First-principles data

Within GGA-PBE, the (110) surface plane of lanthanum aluminum germanide (space group I41md, tetragonal) (6.2 Å thick) is found to have a work function of 3.46 eV.

Within GGA-PBE, the (001) surface plane of FeTi2S4 (space group C2/m, monoclinic) (15.2 Å thick) (remark: doubtful) is found to have a work function of 4.98 eV.

The (100) surface plane of orthorhombic nickel germanide (space group Pnma, orthorhombic) (5.3 Å thick) was studied in r²SCAN+rVV10, where its work function equals 4.66 eV.

Within GGA-PBE, the (100) surface plane of CeRuPO (space group P4/nmm, tetragonal) (8.0 Å thick) is found to have a work function of 3.76 eV.

The (110) surface of rock-salt YBi (space group Fm-3m) (6.6 Å film) was studied in GGA-PBEsol, where its work function equals 3.87 eV.

Experiment gives the (111) surface of Fe (Im-3m) a work function of 4.81 eV (bcc, single crystal, (111) face, photoemission). Within GGA-PBEsol, the (111) surface plane of α-iron (4.0 Å thick) is found to have a work function of 4.02 eV.

Within r2SCAN meta-GGA, the (001) surface plane of PdAu2 (space group I4/mmm, tetragonal) (18.1 Å thick) is found to have a work function of 5.19 eV.

In the lab, TaS2 (P63/mmc) shows a work function of 5.6 eV. An ultrathin sheet of 2H-tantalum disulfide (space group P63/mmc, hexagonal) (2 monolayers) was studied in PBE+D3(BJ), where its work function equals 5.96 eV.

The (10-10) surface of HfTa2C3 (space group P-3m1) (5.5 Å film) was studied in GGA-PBE, where its work function equals 4.53 eV.

Within r2SCAN meta-GGA, the (001) surface of NbIrSi (space group Pnma) (10.9 Å film) is found to have a work function of 4.29 eV.

Within GGA-PBE, a (001) slab of Ni3In2Sb2 (around 10 Å in thickness, indices relative to the ordered structure's axes, outermost Ni exchanged for Pd) is found to have a work function of 4.48 eV.

Within PW91, the (010) surface plane of orthorhombic iron ditelluride (12.3 Å thick) (remark: doubtful) is found to have a work function of 4.60 eV.

When the (110) surface of Cu (Fm-3m) is measured, the work function is 4.48 eV (single crystal, (110) face, photoelectric yield). Within GGA-PBE, the (110) surface plane of face-centered cubic copper (19.3 Å thick) is found to have a work function of 4.30 eV.

The (11-20) surface plane of Cr2NCl (space group P3m1, trigonal) (6.3 Å thick) was studied in GGA-PBE, where its work function equals 4.60 eV.

Within GGA-PBEsol, the (110) surface of TaP (space group I41md) (8.2 Å film) is found to have a work function of 4.08 eV.

As measured, TaSi2 (P6222) has a work function of 4.71 eV (298 K). The (0001) surface plane of hexagonal tantalum disilicide (8.7 Å thick) was studied in GGA-PBEsol, where its work function equals 4.26 eV.

Within r2SCAN meta-GGA, a (001) slab of MoNi (film thickness ca. 11 Å, Miller indices {001} referred to the underlying tetragonal lattice) is found to have a work function of 4.20 eV.

Within r2SCAN meta-GGA, the (110) surface plane of CsCl-type LaZn (space group Pm-3m, cubic) (8.0 Å thick) is found to have a work function of 3.18 eV.

Within GGA-PBE, the (100) surface plane of MnFeNi2 (space group I-4m2, tetragonal) (3.6 Å thick) is found to have a work function of 4.06 eV.

The (100) surface plane of orthorhombic Ni3Sn2 (7.1 Å thick) was studied in GGA-PBEsol, where its work function equals 4.58 eV.

The (100) surface plane of monoclinic cobalt monogermanide (5.7 Å thick) was studied in DFT-LDA, where its work function equals 4.28 eV.

Within GGA-PBE, the (101) surface plane of CaCo2As2 (space group I4/mmm, tetragonal) (3.7 Å thick) is found to have a work function of 4.48 eV.

The (110) surface plane of ordered TiGe0.5Si1.5 (space group C2221, orthorhombic) (6.0 Å thick) was studied in GGA-PBEsol, where its work function equals 4.72 eV.

Within GGA-PBEsol, the (101) surface plane of Th2Ag (space group I4/mcm, tetragonal) (9.1 Å thick) is found to have a work function of 3.42 eV.

In the lab, In (tetragonal, I4/mmm) shows a work function of 4.12 eV. Within GGA-PBE, the (111) surface of In (space group Im-3m) (6.4 Å film) is found to have a work function of 3.92 eV.

Within GGA-PBE, the (110) surface plane of FePt2Ni (space group P4/mmm, tetragonal) (7.7 Å thick) is found to have a work function of 5.06 eV.

An As atom occupying a S lattice site (site 1 of 2) in a sheet of Hf3S5Se (20% As substitution) was studied in SCAN (remark: doubtful), where its work function equals 6.33 eV.

Within GGA-PBE, a (110) slab of MgAg2La (around 10 Å in thickness, indices relative to the ordered structure's axes, outermost La exchanged for Pb) is found to have a work function of 3.70 eV.

When TiSi2 (Fddd) is measured, the work function is 4 eV. Within GGA-PBE, the (001) surface of C54 TiSi2 (space group Fddd) (8.5 Å film) is found to have a work function of 3.71 eV.

Within GGA-PBE, the (100) surface of ZrTiSi2 (space group Pmn21) (7.5 Å film) is found to have a work function of 3.72 eV.

The (111) surface plane of L12 PtNi3 (space group Pm-3m, cubic) (6.3 Å thick) was studied in GGA-PBE, where its work function equals 5.15 eV.

Within GGA-PBE, the (001) surface of MnAu2 (space group I4/mmm) (8.6 Å film) is found to have a work function of 4.81 eV.